Computed values

In the lab, Sr2CdGe2OS6 (P-421m) shows a band gap of 3.62 eV (tetragonal). B3LYP gives Sr2CdGe2OS6 (space group P-421m) a calculated band-gap energy of 3.7 eV.
DFT (PBE) predicts that marcasite-type FeSe2 (space group Pnnm) has an elastic constant C33 of 233 GPa, an elastic constant C44 of 70.3 GPa and an elastic constant C66 of 112 GPa.
vdW-DF2 predicts that Au3 Tm1 (space group Pmmn) has an E_f of -0.8 eV atom⁻¹.
r2SCAN0 predicts that wolframite-type MnMoO4 has a spin moment per Mn atom of 4.19 μ_B.
In experiments on Cr1 Si1 (P213), a = 4.629 Å (cubic B20, X-ray diffraction). BLYP gives Cr1 Si1 (space group P2_13) a length of lattice vector a of 4.664 angstrom.
BEEF-vdW gives L12 FeNi3 an E_f of -0.1 eV atom⁻¹.
HSE06 hybrid DFT predicts that rock-salt SrTe has a G_iso of 21.7 GPa, an E (polycrystalline average) of 53.7 GPa, an isotropic transverse contraction ratio of 0.238, an elastic constant C11 of 79.6 GPa, an elastic constant C12 of 11.5 GPa and an elastic constant C13 of 11.5 GPa.
revPBE predicts that B2 Ba1 Cu1 O5 (space group C2) has an E_f of -2.1 eV atom⁻¹.
In experiments on Cl3 V1 (R-3), the band gap is 2.08 eV (film, 1 layer, 4.3 K, scanning tunnelling spectroscopy). vdW-DF2 gives Cl3 V1 (space group R-3) a calculated band-gap energy of 0.1 eV.
Experiment gives B6P (R-3m) a formation enthalpy of -129.7 kJ/mol (298 K, from white phosphorus; uncertainty up to 25 kcal/mol; assumed Debye temperature used, vapour equilibrium). revPBE predicts that B6P (space group R-3m) has an E_f of -0.3 eV atom⁻¹.
When Cu2ZnSnSe4 (I-42m) is measured, a = 5.696, c = 11.385 Å. revPBE predicts that stannite-type Cu2ZnSnSe4 has a length of lattice vector a of 5.817 angstrom and a c-axis length of 11.631 angstrom.
Measurements on Cs1 Cu2 I3 (Cmcm) find a volume of 34.94 Å³/atom (diffraction). DFT (PBEsol) predicts that Cs1 Cu2 I3 (space group Cmcm) has a V/N of 33 A^3/atom.
When CaTa4O11 (P6322) is measured, the band gap is 4.4 eV (powder). DD-RSH-CAM with spin-orbit coupling predicts that calciotantite (CaTa4O11) (r2SCAN-optimized structure) has a calculated min. direct gap of 6.26 eV.
As measured, CoF2 (P42/mnm) has a = 4.7, c = 3.19 Å (rutile). PBE+U predicts that rutile-type CoF2 has a length of lattice vector a of 4.779 angstrom and a c-axis length of 3.223 angstrom.
Measurements on AgAlTe2 (I-42d) find a volume of 29.31 Å³/atom (diffraction). DFT (PBE) gives chalcopyrite AgAlTe2 a V/N of 31 A^3/atom.
When As3 Sn4 (R-3m) is measured, the volume is 24.76 Å³/atom (diffraction). AM05 gives As3 Sn4 (space group R-3m) a V/N of 25 A^3/atom.
Experiment gives Ni31 Si12 (P321) a volume of 11.01 Å³/atom (diffraction). optB86b-vdW predicts that Ni31 Si12 (space group P321) has a V/N of 11 A^3/atom.
In the lab, F1 K1 (Fm-3m) shows a C44 of 12.5 GPa (cubic, single crystal, 298 K). r2SCAN0 predicts that F1 K1 (space group Fm-3m) has an elastic constant C33 of 79.5 GPa, an elastic constant C44 of 12.8 GPa and an elastic constant C66 of 12.8 GPa.
As measured, Cd3P2 (P42/nmc) has a = 8.74, c = 12.28 Å (D5_9). r2SCAN+D4 predicts that tetragonal Cd3P2 has a length of lattice vector a of 8.751 angstrom and a c-axis length of 12.283 angstrom.
Measurements on O4 Si1 Zn2 (R-3) find a = 13.94, c = 9.3 Å (willemite, 298 K). rev-vdW-DF2 gives O4 Si1 Zn2 (space group R-3) a length of lattice vector a of 14.030 angstrom and a c-axis length of 9.355 angstrom.
revPBE+D3 predicts that δ-Er2S3 has an E_f of -2.2 eV atom⁻¹.
SCAN predicts that tetragonal Mn2B (space group I4/mcm) has a spin moment per Mn atom of 2.56 μ_B and a spin moment per B atom of 0.00 μ_B.
Measurements on Fe2B (I4/mcm) find a saturation moment per atom of 1.28 μB (Al2Cu type, bulk magnetic measurements). r2SCANh gives tetragonal Fe2B (space group I4/mcm) a net magnetic moment μ of 1.6 μB per atom.
In the lab, Ge3N4 (Fd-3m) shows a shear modulus of 141 GPa (γ, spinel, nanoindentation). LAK gives γ-Ge3N4 (space group Fd-3m) a G_iso of 181 GPa, an E (polycrystalline average) of 431 GPa, an isotropic transverse contraction ratio of 0.192, an elastic constant C11 of 392 GPa, an elastic constant C12 of 153 GPa and an elastic constant C13 of 153 GPa.
vdW-DF2 predicts that chalcopyrite AgAlSe2 has an E_f of -0.7 eV atom⁻¹.
In the lab, VAl3 (I4/mmm) shows a formation enthalpy of -0.288 eV per atom (at 298 K, by calorimetry). DFT (PBEsol) gives D022 VAl3 an E_f of -0.3 eV atom⁻¹.
OFR2 gives sulvanite Cu3VS4 (space group P-43m) an E_f of -0.7 eV atom⁻¹.
Experimentally, Ti2GaN (P63/mmc) has a bulk modulus of 189 GPa (hexagonal, fit to compression data up to about 50 GPa). rVV10 gives Ti2GaN (space group P63/mmc) a B_0 of 155 GPa.
Experiment gives CeO2 (Fm-3m) a zone-centre LO phonon of 597 cm⁻¹ (F1u mode). r2SCAN+D4 predicts that ceria (CeO2) has a maximum phonon frequency at Γ with the non-analytical term correction of 546 1/cm and a longitudinal optical phonon frequency at the Γ point of 546 1/cm.
In experiments on GaSb (F-43m), the refractive index is 3.8 (optical region). HSEsol gives zinc-blende GaSb (remark: of the electrons alone, at long wavelengths) an index of refraction (n) of 3.71 and a n_max − n_min of 0.000.
Experiment gives AlI3 (P21/c) a formation enthalpy of -313.8 kJ/mol (298 K). r2SCAN+D4 gives AlI3 (space group P21/c) an E_f of -0.7 eV atom⁻¹.
PBE+U predicts that Ba3 Ni1 O9 Ta2 (space group P-3m1) has a calculated band-gap energy of 3.5 eV.